Computed values

We ran PET-OMat-S (machine-learned potential) on As2PdPt2 (#166) and found that its average volume per atom is 17.9 Å^3/atom.

We ran SevenNet-0+D3(BJ) (machine-learned potential) on BiFTe (#156) (+0.8% uniaxial strain along [11-20]) (remark: doubtful: it relaxed to a cell whose proportions differ from the given one's by over 8%) and found that its lowest zone-centre optic mode frequency (negative when imaginary) is 80.38 cm-1.

When AgIr2Ru3 (#156) is calculated with WC (remark: doubtful: it includes the strain energy of another functional's geometry), the formation energy from the elements is 0.14 eV/atom.

We ran r2SCAN on TiNbMoPt (F-43m) (on the lattice of TiNbMoCo) and found that its lowest zone-centre optic mode frequency (negative when imaginary) is 177.2 cm-1.

When MoSi2-type PdTi2 is calculated with r2SCAN, the lowest zone-centre optic mode frequency (negative when imaginary) is 151.9 cm-1, the ρab (phonon-limited, 300 K) is 13.87 μΩ cm, the phonon contribution to the c-axis resistivity at 300 K is 20.00 μΩ cm, the electron-phonon coupling constant λ is 0.297 and the electronic MFP λe (T = 300 K) is 7.810 nm.

We ran PBEsol+DMFT on MoPt4 (I4/m) and found that its max. long-lived d moment (PM state) is 0.130 μB, its largest instantaneous d-shell magnetic moment is 1.801 μB and its m*/m_band is 1.040.

We ran HSE06 on MgS2Se4Zn5 (#8) (-1.5% uniaxial strain along [001], other dimensions held) and found that its calculated Eg^dir is 2.823 eV.

We ran GAM on yttrium oxybromide (YOBr) (#129) and found that its average volume per atom is 22.5 Å^3/atom.

When ErMn2Si2 (#139) is calculated with PBEsol, the lattice parameter a is 3.833 angstrom, the lattice parameter c is 10.20 angstrom, the ρ is 7.387 g cm⁻³ and the nearest-neighbor distance averaged over all atoms is 2.462 angstrom. Measurements on it find a = 3.905, c = 10.42 Å (293 K, powder diffraction).

We ran r²SCANh on ordered AlP0.5As0.5 (#156) (-1.2% biaxial strain in the (0001) plane) and found that its calculated Eg^dir is 3.178 eV, its E_strained − E_unstrained is 3.723 meV/atom and its mean in-plane stress (negative in compression) is -2.423 GPa.

When FeN2 (Pnnm) is calculated with LDA, the average volume per atom is 7.2 Å^3/atom.

When Ag3BiS4 (#12) is calculated with r2SCAN, the formation energy from the elements is -0.17 eV/atom.

When GeSe6Sn2 (#12) is calculated with r²SCAN+rVV10 (remark: doubtful), the conduction-band effective mass is 0.36 m0.

We ran HSE06 on Ti2V2W3 (#166) and found that its D(E) averaged from about 0.2 eV below to about 0.2 eV above EF is 0.848 states/eV per atom.

We ran PBEsol on Al3BP3Sb (#38) (remark: doubtful) and found that its εs is 11.7.

We ran LDA on AlCsH6NaRb (#216) (+1% biaxial strain in the (001) plane, other dimensions held) and found that its E_strained − E_unstrained is 0.651 meV/atom and its mean in-plane stress (negative in compression) is 0.727 GPa.

We ran PET-MAD-S 1.6 (machine-learned potential) on CaZnGe (F-43m) (remark: without LO-TO splitting) and found that its highest Γ-point phonon frequency is 221 cm-1.

We ran PBEsol on BrPZn2 (#122) and found that its formation energy from the elements is -0.47 eV/atom.

We ran r²SCAN+D3(BJ)-ATM on MgGeN2 (I-42d) and found that its lowest zone-centre optic mode frequency (negative when imaginary) is 259.0 cm-1, its average high-frequency dielectric constant is 4.707, its orientationally averaged refractive index in the long-wavelength limit is 2.170 and its birefringence n∥ − n⊥ relative to the optic axis is 0.080.

When CaIO6Tl (#149) is calculated with r²SCAN+D3(BJ)-ATM (remark: without LO-TO splitting), the highest Γ-point phonon frequency is 696 cm-1.

We ran vdW-DF-cx on CaPdH2 (R-3m) and found that its average volume per atom is 14.2 Å^3/atom.

When barium hexafluorotitanate (BaTiF6) (#166) (+1.2% uniaxial strain along [11-20]) is calculated with evGW@r²SCAN, the calculated Eg^dir is 10.97 eV.

When thallium(I) orthovanadate (Tl3VO4) (#44) (+1.5% uniaxial strain along [100]) is calculated with HSE06, the calculated Eg^dir is 3.588 eV.

When CPb2Si (#156) is calculated with PET-MAD-S 1.6 (machine-learned potential), the average volume per atom is 21.4 Å^3/atom.

When Al3AsSb2 (#186) is calculated with HSE06, the conduction-band effective mass is 0.14 m0.

We ran PET-OMat-S+D3(BJ) (machine-learned potential) on CaMgSe2 (#166) and found that its formation energy from the elements is -1.68 eV/atom.

We ran PET-OMat-S (machine-learned potential) on MgPd2Sc3 (#123) and found that its arithmetic mean of the Voigt and Reuss shear moduli is 31.06 GPa, its aggregate Young's modulus Y (VRH) is 81.80 GPa, its second-order elastic constant C11 is 118.0 GPa, its second-order elastic constant C12 is 71.16 GPa, its second-order elastic constant C13 is 60.17 GPa and its second-order elastic constant C33 is 77.39 GPa.

When F5FrPb2 (#139) is calculated with PET-MAD-S 1.6 (machine-learned potential), the formation energy from the elements is -2.65 eV/atom.

When InNbO4 (C2/m) is calculated with PBEsol, the calculated Eg^dir is 3.895 eV.

We ran PET-OMAD-S (machine-learned potential) on Al6As4PSb (#156) and found that its arithmetic mean of the Voigt and Reuss shear moduli is 32.56 GPa, its aggregate Young's modulus Y (VRH) is 83.96 GPa, its second-order elastic constant C11 is 110.8 GPa, its second-order elastic constant C12 is 48.94 GPa, its second-order elastic constant C13 is 36.40 GPa and its second-order elastic constant C33 is 132.8 GPa.

We ran r2SCAN on COZr2 (#160) (remark: doubtful) and found that its resistivity ρ at 300 K is 40.9 μΩ cm.

When ordered Ba0.5Sr0.5O (#123) is calculated with MN12-SX, the calculated Eg^dir is 3.384 eV.